Calculated properties

* delafossite AgInO2 [R-3m, rhombohedral], uniaxial strain ε = -3% along [11-20]: rSCAN E_strain 6.511 meV/atom, σ_uniaxial (tensile > 0) -4.572 GPa
* ferroelectric orthorhombic ZrO2: r²SCAN density 5.986 g/cm³, average distance from each atom to its closest neighbor 2.068 Å, lattice parameter a 5.287 Å, b-axis lattice constant 5.073 Å, unit-cell parameter c 5.098 Å, mean interatomic distance between zirconium and its 7 nearest neighbouring atoms 2.166 Å; vs lab value: a = 5.26, b = 5.068, c = 5.077 Å (diffraction, on the paper's own axes); ZrO2 (phase not stated): density = 5.89 g/cm³
* tetragonal WPt2 [I4/mmm, tetragonal]: r2SCAN+SOC formation energy per atom -0.18 eV atom⁻¹
* orthorhombic NaLi2TlI4 [Cmmm, orthorhombic]: LDA (VWN) (remark: doubtful: it includes the strain energy of another functional's geometry) E_mix (ref. Na3TlI4 and Li3TlI4, both Cmmm) 31.42 meV/atom
* monoclinic YSc3Al4Pb4 [Cm, monoclinic]: GGA-PBEsol formation energy per atom -0.29 eV atom⁻¹
* γ′-TiCo3: LDA density of states N(E) averaged over approximately EF ± 0.2 eV 1.303 states/eV per atom, average Fermi velocity 2.467 10⁵ m/s, largest on-site spin moment 0.000 Bohr magnetons
* orthorhombic ordered AlP0.6As0.4 [Imm2, orthorhombic]: M06-HF computed electronic band gap 5.90 eV
* rhombohedral Ti2GaN [R-3m, rhombohedral], under +2.25% shear between [1-100] and [0001]: GGA-PBEsol wavenumber of the lowest-lying optical phonon at the Brillouin zone centre (negative if imaginary) 125.5 cm^-1